Within DFT (PBEsol), TiNb2Mo3 (Cmmm) (+0.75% biaxial strain in the (010) plane) is found to have a volume of 16 A^3/atom.
Within EAM (force field), Ti2Pd7 (C2/m) is found to have a softest optical mode frequency at q = 0 (negative if unstable) of 28.83 cm^-1.
Within DFT (PBEsol), rhombohedral Ti3Y5N8 (R-3m) (50% unlike-species pairs, C2/m ordering) is found to have a mean density of states in a window of roughly ±0.4 eV centred on E_F of 0.268 states/eV per atom and a relative energy vs. R-3m ordering of 0.000 meV/atom.
tetragonal Ir2FeMo (P4/mmm) (-2.4% [001] uniaxial strain) was studied in r2SCAN+SOC, where its calculated E_gap equals 0.0 eV.
tetragonal TiSc2Mg2 (I4/mmm) was studied in OFR2, where its volume equals 22 A^3/atom.
monoclinic SnGeSi4N8 (Pm) (-0.5% [100] uniaxial strain) was studied in DFT (PBEsol), where its average electron effective mass equals 0.43 m_0.
Within PET-OMat-S (machine-learned potential), trigonal Ni2PtCoSi5 (P3m1) is found to have a formation enthalpy of -0.4 eV per atom.
mawsonite SnFe2Cu6S8 ((001) in-plane biaxial strain of +1.5%) was studied in HSE06 hybrid DFT (remark: not the ground state; doubtful: the run may have ended in a false, metastable or unconverged electronic or spin state), where its magnetization M equals 0.4 μ_B/atom.
Tl3AsS3 (R3m) (-1.6% biaxial strain in the (0001) plane) was studied in SevenNet-0 (machine-learned potential) (remark: doubtful: it relaxed to a cell whose proportions differ from the given one's by over 8%), where its volume equals 29 A^3/atom. In experiments on unstrained Tl3AsS3 (R3m), the volume is 26.41 Å³/atom (diffraction).
Within HSE06 hybrid DFT, monoclinic PbRuLaSi (P2_1/m) (+2% [010] uniaxial strain) is found to have a mean density of states in a window of roughly ±0.2 eV centred on E_F of 0.287 states/eV per atom, a total energy per atom referenced to zero strain of 3.566 meV/atom and a uniaxial normal stress (compression negative) of 2.757 GPa.
Within DFT (PBEsol), monoclinic Ga2Tl2S3Te (Pm) is found to have a volume of 24 A^3/atom.
Within MS-B86bl, tetragonal In4N2AsSb (P-4m2) is found to have a volume of 23 A^3/atom.